DFT-HSE06 gives a sheet of WTiSeS3 a density of states within about 0.2 eV of the Fermi level of 0.249 states/eV per atom.
DFT-r2SCAN gives NaSbTe2 (R3m, No. 160) a hole mass (harmonic mean over directions) of 0.516 m_e.
DFT-HSE06 predicts that Rb2ZnHgF6 (Fm-3m, No. 225) has a volume of 16.5 Å³/atom.
MACE-MPA-0 (machine-learned potential) predicts that AlTa3C4 (C2/m, No. 12) has a bulk modulus of 325 GPa.
M06-HF gives guanajuatite (bismuth triselenide) ((001) biaxial strain, ε = +0.75%) a calculated smallest direct gap of 5.943 eV. Measurements on unstrained Bi2Se3 (quintuple-layer structure, R-3m) find a band gap of 0.3 eV (ARPES).
DFT-PBEsol gives Zr3IrCoNiAl3 (P-6, No. 174) ((0001) biaxial strain, ε = +3.6%) a density of states within about 0.2 eV of the Fermi level of 0.516 states/eV per atom and a mean in-plane stress, positive in tension of 4.160 GPa.
DFT-PBEsol predicts that MgAg2MoSe4 (I-4, No. 82) (remark: not the ground state) has a lowest optical phonon at the zone centre (negative if imaginary) of 19.77 cm⁻¹.
Stillinger-Weber (force field) predicts that Hg4Te2SSe (Cm) (remark: without LO-TO splitting) has a highest zone-center phonon frequency of 325 cm-1.